DFT results

1. CuBC4N4 (P-43m), -2.4% biaxial strain in the (001) plane, other dimensions held: HSE06 theoretical band gap Eg 4.90 eV
2. Hf2TaVC4 (I4/mmm), on the lattice of Hf2TaNbC4: HSE06 theoretical band gap Eg 0.00 eV
3. Cd2PbRb2Se4 (C2/m): HLE17 theoretical band gap Eg 2.04 eV
4. TiGe2C3 (P63mc): HSE06 theoretical band gap Eg 1.62 eV
5. YTiB4 (Immm): HSE06 theoretical band gap Eg 0.00 eV
6. BeCN2 (I-42d), at 12 GPa: HSE06 theoretical band gap Eg 5.54 eV
7. Cs2NaAlBr6 (Fm-3m): HSE06 theoretical band gap Eg 3.80 eV
8. Ca2PtRh3 (R-3m): GGA-PBEsol theoretical band gap Eg 0.00 eV
9. beta-NNbO: HSE06 theoretical band gap Eg 2.81 eV; vs observed: NNbO (P21/c): band gap 2.1 eV (film)
10. Cl6Cs2Si (Fm-3m): HSE06 theoretical band gap Eg 4.73 eV
11. Al5Ru3 (Amm2), on the lattice of Ag3Al5: HSE06 theoretical band gap Eg 0.00 eV
12. LaPdSb (F-43m): HSE06 theoretical band gap Eg 0.62 eV
13. K2PtTe2 (Immm): CAM-B3LYP theoretical band gap Eg 4.18 eV
14. ScAlN2 (R-3m): r²SCAN theoretical band gap Eg 1.15 eV
15. Pb3S3SeSn (Cm): HISS (remark: doubtful: the cells may differ in a second way, such as a distortion that only some of them made, so their differences needn't come from the stated change) theoretical band gap Eg 0.83 eV
16. BGaIn2P4 (Pmm2): r²SCAN theoretical band gap Eg 0.74 eV
17. BrC2N2Rb (C2/m), -2.25% biaxial strain in the (001) plane, other dimensions held: EV93 theoretical band gap Eg 5.56 eV
18. HgSeSn (Cmme): LDA (VWN) theoretical band gap Eg 0.00 eV
19. Ge4PbSn (Imm2), +6.75% shear strain between [010] and [100]: r2SCAN+SOC theoretical band gap Eg 0.00 eV
20. ScAg3As2O8 (C2/m), +3% uniaxial strain along [010]: HSE06 theoretical band gap Eg 2.65 eV
21. Al6Ga3Hf2Zr (Fmmm), at 2 GPa: LAK theoretical band gap Eg 0.00 eV
22. SrS (R3m): evGW0@PBEsol theoretical band gap Eg 4.09 eV; vs observed: SrS (Fm-3m): band gap 4.1 eV (298 K)
23. Mg2CdZnSe3S (Amm2): DD-r2SCANH theoretical band gap Eg 3.52 eV
24. Al3PSb2 (I-4m2), -0.5% biaxial strain in the (110) plane: HSE06 theoretical band gap Eg 1.46 eV